DFT results

hybrid DFT (HSE06) predicts that LN-type zinc metatitanate has a computed band-gap energy of 4.57 eV. In the lab, ZnTiO3 (R-3) shows a band gap of 3.1 eV. DFT (LDA) gives intermetallic LiTiPdAl (F4̄3m, cubic) a computed band-gap energy of 0.84 eV. rVV10 gives the cadmium mercury sulfide Cd₃Hg₂S₅ (R3m, rhombohedral) (remark: doubtful: the gap is so narrow that the bands may be crossed or inverted) a computed band-gap energy of 0.03 eV. optB88-vdW gives Pb₃SiGe₄ (Amm2, orthorhombic) a computed band-gap energy of 0.00 eV. hybrid DFT (HSE06) gives Cu₂La₂Mg₂Si₃Ge (C2, monoclinic) (on the lattice of Mg2La2Ag2Si3Ge) a computed band-gap energy of 0.00 eV. HISS gives the cadmium zinc sulfide CdZn₄S₅ (R3m, rhombohedral) a computed band-gap energy of 3.27 eV. Experimentally, CdZn4S5 (alloy, F-43m) has a band gap of 3.25 eV (film, 190 nm, optical absorption). DD-r2SCANH gives GeO2 (P-3m1) a computed band-gap energy of 6.83 eV. Measurements on GeO2 (rutile, P42/mnm) find a band gap of 4.68 eV. evGW@r2SCAN predicts that ZrBa₂GeO₆ (P4/mmm, tetragonal) has a computed band-gap energy of 4.03 eV.